PET-OMAD-S+D3(BJ) (machine-learned potential) gives H3BOF4 (P-1, No. 2) (under an applied pressure of 4.5 GPa) a lowest optical phonon at the zone centre (negative if imaginary) of 97.08 cm⁻¹.
PBEsol predicts that CuPS (Pnma, No. 62) has a density of states within about 0.4 eV of the Fermi level of 0.126 states/eV per atom.
r2SCAN predicts that RhAg2CuAl4 (P3m1, No. 156) has a density of 6.532 g/cm³, a mean distance to the nearest neighbour of 2.543 Å, a lattice constant a of 4.213 Å, a lattice constant c of 8.107 Å and a mean distance from the Rh site to its 11 nearest neighbours of 2.688 Å.
HSE06 predicts that Y3C2 (C2/m, No. 12) has a volume of 21.4 Å³/atom.
HSE06 predicts that Pd3Se2 (R32, No. 155) (under an applied pressure of 7.5 GPa) has a density of states within about 0.2 eV of the Fermi level of 0.275 states/eV per atom.
r2SCAN gives Sc3PtNi2 (P4/mmm, No. 123) a resistivity times mean free path, ρλ (along c) of 8.136 10⁻¹⁶ Ω m².
r2SCAN+D3(BJ)-ATM predicts that CsClF6 (R-3, No. 148) (+1.6% biaxial strain in (0001), no Poisson relaxation) has a computed band gap of 3.71 eV.
r2SCAN-L predicts that SrPd2P2 (P4/mmm, No. 123) has a volume of 18.1 Å³/atom. In experiments on SrPd2P2 (I4/mmm), the volume is 17.48 Å³/atom (diffraction).